First-principles data

HSE06@PBE run on CSi₉ (I4̄, #82) finished: calculated Eg (direct) = 1.697 eV
HSE run on diarsenic tritelluride (As₂Te₃), free-standing 2D crystal finished: calculated Eg (direct) = 1.234 eV
PBE0 run on CaSSe₄ (Pmn2₁, #31) finished: calculated Eg (direct) = 1.891 eV
WC run on silicon(IV) oxide (SiO₂) (P6₂22, #180), +2% biaxial strain parallel to (0001) finished: calculated Eg (direct) = 5.967 eV [observed: unstrained SiO2 (P42/mnm): optical gap 8.75 eV (single crystal, 290 K, optical absorption threshold)]
r2SCANh run on BaSrTi2O6 (I4mm), +5.4% shear strain between [100] and [001] (remark: doubtful: the cells may differ in a second way, such as a distortion that only some of them made, so their differences needn't come from the stated change) finished: calculated Eg (direct) = 3.222 eV [observed: BaSrTi2O6 (alloy, Pm-3m): smallest direct gap 3.96 eV (film, optical transmittance)]
r²SCAN run on ordered W₀.₅Mo₀.₅SSe (Pm, #6) finished: calculated Eg (direct) = 1.546 eV [observed: W0.5Mo0.5SSe (alloy, P63/mmc): optical gap 1.74 eV (nanostructure, UV-Vis absorbance)]
PBEsol+U run on manganese metatitanate (MnTiO₃) (R3c, #161) finished: calculated Eg (direct) = 2.113 eV
HSE06@PBE run on zinc telluride (ZnTe), +1.5% biaxial strain parallel to (110) finished: calculated Eg (direct) = 2.002 eV [observed: unstrained ZnTe (F-43m): band gap 2.26 eV (298 K)]
GGA-PBEsol run on Sn₂BiTaO₆ (Pmm2, #25) finished: calculated Eg (direct) = 1.855 eV
GGA-PBE run on YGaAl2N4 (P2/m), on the lattice of YScAl2N4 finished: calculated Eg (direct) = 1.075 eV
HSE06@PBE run on AlBNP (P6̄m2, #187), shear strain of +1.5% between the [11̄00] and [112̄0] directions finished: calculated Eg (direct) = 1.605 eV
PBE0@PBE run on gamma-trisilicon tetranitride (Fd3̄m, #227) finished: calculated Eg (direct) = 5.450 eV [observed: band gap 4.8 eV (cubic spinel, powder, soft X-ray absorption and emission spectroscopy)]